Formula & Space group & System & Functional & Remark & Result & observed \\
\hline
rhombohedral BaTiO$_3$ & - & - & GW (G0W0@LDA) & - & calculated smallest direct gap 4.558 eV & BaTiO3 (tetragonal, P4mm): smallest direct gap 3.05 eV (single crystal, 298 K, from k^2 extrapolation, optical absorption edge) \\
HfRu$_3$ intermetallic & Pm$\bar{3}$m & - & LDA & - & density of states within about 0.2 eV of the Fermi level 1.173 states/eV per atom; mean Fermi velocity 4.350 10⁵ m/s; largest spin moment on one atom 0.000 μB & - \\
ordered In$_{0.5}$Ga$_{0.5}$P$_{0.5}$As$_{0.5}$ & R3m & -1.5% biaxial strain in the (0001) plane & PBE & - & lattice constant a 4.079 Å; lattice constant c 20.43 Å; density 4.915 g/cm³; mean distance to the nearest neighbour 2.447 Å; shortest distance from P to its first shell of neighbours 2.379 Å; longest distance from P to its first shell of neighbours 2.534 Å & - \\
Pb$_6$S$_5$Se & C2/m & - & PBE & doubtful: it includes the strain energy of another functional's geometry & energy of formation -0.62 eV per atom & - \\
GeF$_2$ & Pnma & +3% uniaxial strain along [010] & HSE06@PBE & - & calculated band gap 5.28 eV & - \\
SnGe4S2Se3 & R3m & -1% biaxial strain in the (10-10) plane & LDA & - & energy relative to the unstrained cell 0.688 meV/atom; mean in-plane stress, positive in tension -0.339 GPa & - \\
Fe2PtNi5 & P4/mmm & +0.5% uniaxial strain along [001] & PBEsol & - & lattice constant a 3.567 Å; lattice constant c 7.106 Å; density 11.03 g/cm³; mean distance to the nearest neighbour 2.479 Å; shortest distance from Ni to its first shell of neighbours 2.465 Å; longest distance from Ni to its first shell of neighbours 2.571 Å & - \\
AlInN2 & Cm & -0.75% biaxial strain in the (001) plane & r2SCAN & - & longest distance from In to its first shell of neighbours 2.182 Å & - \\
HfSiO4 & F-43m & - & PBEsol & - & mean electron mass 0.65 electron masses & - \\
NiCO3 & R-3c & - & B3LYP & - & calculated band gap 5.27 eV & - \\
ordered Ga$_{0.5}$Al$_{1.5}$O$_3$ & R$\bar{3}$ & +2% biaxial strain in the (0001) plane, other dimensions held & PBEsol & - & calculated band gap 3.94 eV & Ga0.5Al1.5O3 (alloy, R-3c): band gap 7.88 eV (film, XPS energy-loss onset) \\
HfTi3Si4 & Pm & -2% biaxial strain in the (001) plane & PBEsol & - & density of states within about 0.2 eV of the Fermi level 0.297 states/eV per atom; energy relative to the unstrained cell 12.16 meV/atom; mean in-plane stress, positive in tension -6.074 GPa & - \\
niobium titanium carbide NbTi$_3$C$_4$ & R$\bar{3}$m & - & r2SCAN & - & density of states within about 0.2 eV of the Fermi level 0.227 states/eV per atom & - \\
MnFePt$_3$Ni$_3$ intermetallic & P$\bar{4}$m2 & +3% biaxial strain in the (001) plane & PBE & - & strain normal to the (001) plane -3.347 % & - \\
AuCuSn$_8$ intermetallic & C222 & +3% shear strain between [100] and [001] & PBEsol+SOC & doubtful & density of states within about 0.2 eV of the Fermi level 0.450 states/eV per atom & - \\
ordered In$_{0.25}$Ga$_{0.75}$Se & P3m1 & - & r2SCAN & - & hole mass (harmonic mean over directions) 0.256 m_e & - \\
Ir$_{11}$Ni intermetallic & P$\bar{6}$m2 & at 2 GPa & PET-OMAD-S (machine-learned potential) & - & volume 13.7 Å³ per atom & - \\
tantalum germanide TaGe & F$\bar{4}$3m & - & PET-MAD-S 1.6 (machine-learned potential) & - & volume 24.5 Å³ per atom & - \\
tantalum molybdenum sulfide TaMoS$_4$ & - & 2D form & r2SCAN & - & density of states within about 0.2 eV of the Fermi level 0.400 states/eV per atom & - \\
TaTiAl6 & P-6m2 & - & PET-MAD-S 1.6 (machine-learned potential) & - & bulk modulus 107 GPa & - \\
B$_6$N$_5$P & Cm & - & MACE-MPA-0 (machine-learned potential) & - & lowest optical phonon at the zone centre (negative if imaginary) 290.5 cm⁻¹ & - \\
Ti2AlC MAX phase & P63/mmc & - & PBE & - & lowest optical phonon at the zone centre (negative if imaginary) 95.52 cm⁻¹ & - \\
zirconium telluride ZrTe$_2$ & - & 2D form, +0.5% uniaxial strain along a shortest lattice vector & PET-OMAD-S (machine-learned potential) & - & energy relative to the unstrained cell 0.182 meV/atom; uniaxial stress, positive in tension 0.241 N/m & - \\
sodium lanthanum titanium oxide NaLaTi$_2$O$_6$ & P4/mmm & +1.6% uniaxial strain along [110] & LDA & - & calculated smallest direct gap 2.042 eV & - \\
ordered Sn$_{0.25}$Si$_{0.25}$Ge$_{0.5}$ & R$\bar{3}$m & +2.25% biaxial strain in the (0001) plane & PBE & - & calculated band gap 0.00 eV & - \\
SnSiO4 & Pc & - & LDA & - & energy of formation -2.37 eV per atom & - \\
rock-salt ZrN & - & - & PBE & - & volume 12.0 Å³ per atom & volume 11.99 Å³/atom (diffraction) \\
ordered InGa$_{0.5}$Al$_{0.5}$O$_3$ & P$\bar{6}$m2 & - & PBEsol & - & volume 11.5 Å³ per atom & - \\
scandium indium nitride Sc$_2$InN$_3$ & Immm & +2.4% biaxial strain in the (001) plane, other dimensions held & PBEsol & - & lowest optical phonon at the zone centre (negative if imaginary) 123.9 cm⁻¹; mean electronic relative permittivity 9.801; long-wavelength refractive index (mean over directions) 3.131 & - \\
Ga$_3$Sb$_2$As & P3m1 & +1.5% biaxial strain in the (0001) plane & PBEsol & - & calculated band gap 0.00 eV & - \\
ordered TlCl$_{0.25}$Br$_{0.75}$ & Cmmm & - & PBE & - & energy of formation -0.92 eV per atom & - \\
Cr1 K1 O3 Sb1 & Imm2, #44 & - & PBEsol & - & density of states within about 0.2 eV of the Fermi level 0.281 states/eV per atom; spin polarisation near the Fermi level 12.52 %; largest spin moment on one atom 2.058 μB & - \\